compound, symmetry, functional, result, experimental value
orthorhombic Al₂Ca, "Imma, #74", r2SCAN, mean atomic volume 22.6 Å3/atom, Al2Ca (Fd-3m): volume = 21.49 Å³/atom (diffraction)
monoclinic MoCeO₄Br, "Pc, #7", r²SCAN+U, nearest-neighbour Mo–O distance 1.75 Å; nearest-neighbour Ce–O distance 2.44 Å; nearest-neighbour Ce–Br distance 3.13 Å, -
LiAsSe2, Cc, r2SCAN, energy offset between the first and second valence bands 0.12 eV, -
tetragonal NiCrV₂, "P4/mmm, #123", r2SCAN, nearest-neighbour V–Cr distance 2.53 Å; nearest-neighbour V–Ni distance 2.53 Å, -
ZnSe2O5, Pbcn, r2SCAN, elastic constant C11 114 GPa; elastic constant C12 49.2 GPa; elastic constant C13 52.0 GPa; elastic constant C22 126 GPa; elastic constant C23 54.4 GPa; elastic constant C33 85.1 GPa, -
orthorhombic Pd₅Sr₂Ge₄, "Cmce, #64", r2SCAN, magnitude of C_Q(Ge) 45.7 MHz; highest-frequency Ge NQR line 7.57 MHz, -
cubic Ni₄Cu₃AgO₁₂, "Im-3, #204", r²SCAN+U, highest-frequency O NQR line 2.16 MHz, -
tetragonal Ga₃Ir₄ScY₂, "P-4m2, #115", r2SCAN, CIE L* 75; CIE a* 2; CIE b* -2; C*_ab 2, -